DFT results

AlFeLa2O6 [C2/m]
functional: GGA-PBE
largest on-site spin moment: 3.953 μ_B

KMnS2 [C2/c], uniaxial strain ∥ [100]: +0.8%
functional: GGA-PBE
largest on-site spin moment: 1.715 μ_B
strain-induced change in total energy: 0.082 meV/atom
uniaxial stress σ (positive in tension): 0.194 GPa

LiNiO7P2 [C2], (100) biaxial strain, ε = -1.6%
functional: r²SCAN
largest on-site spin moment: 0.941 μ_B
strain-induced change in total energy: 4.010 meV/atom
mean biaxial stress (tension positive): -4.023 GPa

F3FeLi [Cmc21], (001) biaxial strain, ε = +2.4%
functional: mBJ
largest on-site spin moment: 3.762 μ_B

CoF4Na2 [P21/c]
functional: PBE+U
largest on-site spin moment: 2.770 μ_B

La2Co6Ge3 [P-62m]
functional: GGA-PBE
largest on-site spin moment: 1.340 μ_B

Ni2O4Si spinel
functional: GGA-PBEsol
largest on-site spin moment: 1.552 μ_B
measured: Ni2O4Si (Pnma): ordered moment = 2.03 μB (for Ni, 2 K, neutron powder diffraction)

Ba3IrMn2O9 [R3m]
functional: SCAN
largest on-site spin moment: 2.611 μ_B

AlBi2FeO6 [R3], uniaxial strain ∥ [1-100]: +2.4%
functional: RPBE
remark: not the ground state
largest on-site spin moment: 3.703 μ_B

MnO6Pb2Te [I4/mmm]
functional: PBE+U
largest on-site spin moment: 4.560 μ_B

Cr2F5 [C2/c]
functional: GGA-PBEsol
largest on-site spin moment: 2.923 μ_B
measured: ordered moment = 2.66 μB (for Cr, 2 K, neutron powder diffraction)

MoNbO5 [Amm2], (001) biaxial strain, ε = -2.25%
functional: GGA-PBEsol
remark: doubtful
largest on-site spin moment: 0.186 μ_B

Co2MgO3 [P3m1]
functional: r2SCANh
remark: not the ground state
largest on-site spin moment: 2.669 μ_B

MgMnSeTe [Pmm2]
functional: r²SCAN
remark: not the ground state
largest on-site spin moment: 4.334 μ_B

Bi3Fe2O8Sn [Ama2]
functional: r²SCAN
largest on-site spin moment: 4.010 μ_B

Cr2F2O4S [C2/c]
functional: PBE+U
largest on-site spin moment: 3.770 μ_B

CaCo3Si6 [Cmcm]
functional: GGA-PBE
largest on-site spin moment: 0.000 μ_B

HgLuV [Fmm2]
functional: vdW-DF-cx
largest on-site spin moment: 2.708 μ_B

TlCuNiO2 [Pnma]
functional: PBE+U
largest on-site spin moment: 1.360 μ_B

EuRu2Ge [P63/mmc]
functional: PBE+U
largest on-site spin moment: 6.690 μ_B

MoVSe4 [P-6m2]
functional: GGA-PBE
largest on-site spin moment: 1.272 μ_B

F6HgMnRb2 [I4/mmm]
functional: PBE+U
largest on-site spin moment: 4.620 μ_B

LiMnO2 [Pmmn]
functional: LAK
largest on-site spin moment: 3.615 μ_B
measured: ordered moment = 3.69 μB (for Mn, at 11 K, by neutron diffraction, on a powder)

FeLiO4P [Pnma], uniaxial strain ∥ [100]: +1.5%
functional: BLYP
remark: not the ground state
largest on-site spin moment: 3.609 μ_B
measured: unstrained FeLiO4P (olivine, Pnma): ordered moment = 3.93 μB (single crystal, for Fe, 10 K, single-crystal neutron diffraction)